Simulation summary

r2SCAN run on GdW3(CN)N4 (space group Cm) finished: maximum magnetic moment on an individual atom = 6.87 μB, saturation magnetization = 0.60 T, magnitude of the spin polarization at the Fermi level = 27 %, E(lowest non-FM order) − E(FM) = 1 meV per magnetic atom
r2SCAN run on Na2OsVO6 (space group P2_1/c) finished: maximum magnetic moment on an individual atom = 0.73 μB, saturation magnetization = 0.00 T, magnitude of the spin polarization at the Fermi level = 0.0 %, E(lowest non-FM order) − E(FM) = -101.4 meV per magnetic atom
r2SCAN run on FeCoIr2 (space group Pmma) finished: maximum magnetic moment on an individual atom = 3.11 μB, saturation magnetization = 0.00 T, magnitude of the spin polarization at the Fermi level = 0.0 %, E(lowest non-FM order) − E(FM) = -109 meV per magnetic atom
r²SCAN+U+rVV10 run on RbVWCl6 (space group Cm) finished: maximum magnetic moment on an individual atom = 2.51 μB, saturation magnetization = 0.27 T
r2SCAN run on CsCuS2 (space group Immm) finished: maximum magnetic moment on an individual atom = 0.15 μB, saturation magnetization = 0.05 T, magnitude of the spin polarization at the Fermi level = 5 %, E(lowest non-FM order) − E(FM) = 1 meV per magnetic atom
r²SCAN+U run on CrNbOF5 (space group P1) finished: maximum magnetic moment on an individual atom = 3.05 μB, saturation magnetization = 0.00 T, E(lowest non-FM order) − E(FM) = -3 meV per magnetic atom
r2SCAN run on GdAl3Ge (space group P3m1) finished: maximum magnetic moment on an individual atom = 7.11 μB, saturation magnetization = 0.00 T, magnitude of the spin polarization at the Fermi level = 0.0 %, E(lowest non-FM order) − E(FM) = -3 meV per magnetic atom
r2SCAN run on SrMn2H6 (space group Imma) finished: maximum magnetic moment on an individual atom = 3.00 μB, saturation magnetization = 0.00 T, magnitude of the spin polarization at the Fermi level = 0.0 %, E(lowest non-FM order) − E(FM) = -35 meV per magnetic atom
r²SCAN+U run on Ba2NdFeO5 (space group P2_1/m) (remark: 4f moments left out) finished: maximum magnetic moment on an individual atom = 3.70 μB, saturation magnetization = 0.00 T, E(lowest non-FM order) − E(FM) = -3.2 meV per magnetic atom
r2SCAN run on alpha-MnO(OH) finished: maximum magnetic moment on an individual atom = 3.21 μB, saturation magnetization = 0.00 T, E(lowest non-FM order) − E(FM) = -63 meV per magnetic atom
r2SCAN run on Mn2Ni2GeSi (space group Pmc2_1) finished: maximum magnetic moment on an individual atom = 3.34 μB, saturation magnetization = 0.98 T, magnitude of the spin polarization at the Fermi level = 28 %, E(lowest non-FM order) − E(FM) = 39 meV per magnetic atom
r²SCAN+U run on LiFeO2 (space group P-31m) finished: maximum magnetic moment on an individual atom = 3.94 μB, saturation magnetization = 0.56 T, E(lowest non-FM order) − E(FM) = -216 meV per magnetic atom [experiment: LiFeO2 (tetragonal, I41/amd): ordered moment = 4.5 μB (for Fe, 77 K)]
PBE+U run on A-site-ordered perovskite Cu3Mn4ThO12 finished: maximum magnetic moment on an individual atom = 3.25 μB, saturation magnetization = 0.62 T, magnitude of the spin polarization at the Fermi level = 33 %, E(lowest non-FM order) − E(FM) = 34 meV per magnetic atom [experiment: saturation moment per atom = 0.645 μB (distorted perovskite, NaMn7O12 type, 4.2 K, magnetisation isotherms)]
r2SCAN run on LaFeC2 (space group Amm2) finished: maximum magnetic moment on an individual atom = 1.98 μB, saturation magnetization = 0.00 T, magnitude of the spin polarization at the Fermi level = 0.0 %, E(lowest non-FM order) − E(FM) = -116 meV per magnetic atom
r2SCAN run on Cs8I7 (space group Fm-3m) finished: maximum magnetic moment on an individual atom = 0.02 μB
r2SCAN run on K2CoBr4 (space group P2_1/m) finished: maximum magnetic moment on an individual atom = 2.49 μB, saturation magnetization = 0.00 T, E(lowest non-FM order) − E(FM) = 0.0 meV per magnetic atom
r2SCAN run on Ta2Ni3 (space group Immm) finished: maximum magnetic moment on an individual atom = 0.40 μB, saturation magnetization = 0.14 T, magnitude of the spin polarization at the Fermi level = 14 %, E(lowest non-FM order) − E(FM) = 1 meV per magnetic atom
r2SCAN run on hexagonal Sc3In (space group P6_3/mmc) finished: maximum magnetic moment on an individual atom = 0.46 μB, saturation magnetization = 0.24 T, magnitude of the spin polarization at the Fermi level = 80 % [experiment: ordered moment = 0.045 μB (for Sc, zero-field magnetization extrapolated to T = 0), saturation moment per atom = 0.038 μB (approximate)]
r2SCAN run on Rb3CuF5 (space group P4/mbm) (remark: the magnetic order is undecided) finished: maximum magnetic moment on an individual atom = 0.76 μB, saturation magnetization = 0.07 T, E(lowest non-FM order) − E(FM) = 0.0 meV per magnetic atom
r²SCAN+rVV10 run on RbCo2GeO6 (space group P312) (remark: the magnetic order is undecided) finished: maximum magnetic moment on an individual atom = 0.88 μB, saturation magnetization = 0.00 T, E(lowest non-FM order) − E(FM) = 0.0 meV per magnetic atom
PBE run on Fe2B (space group Pnnm) finished: maximum magnetic moment on an individual atom = 1.87 μB, saturation magnetization = 1.45 T, magnitude of the spin polarization at the Fermi level = 49 %, E(lowest non-FM order) − E(FM) = 108 meV per magnetic atom [experiment: Fe2B (I4/mcm): saturation magnetisation = 1.51 T (293 K); Fe2B (tetragonal CuAl2-type, I4/mcm): ordered moment = 1.9 μB (for Fe)]
r²SCAN+U run on LiMnCl3 (space group R-3) finished: maximum magnetic moment on an individual atom = 4.49 μB, saturation magnetization = 0.00 T, E(lowest non-FM order) − E(FM) = -1 meV per magnetic atom
r2SCAN run on CoGa2Te4 (space group I-4) finished: maximum magnetic moment on an individual atom = 2.28 μB, saturation magnetization = 0.00 T, E(lowest non-FM order) − E(FM) = -26 meV per magnetic atom
r²SCAN+U run on Mn5O6 (space group C2/m) finished: maximum magnetic moment on an individual atom = 4.21 μB, saturation magnetization = 0.46 T, E(lowest non-FM order) − E(FM) = -52.6 meV per magnetic atom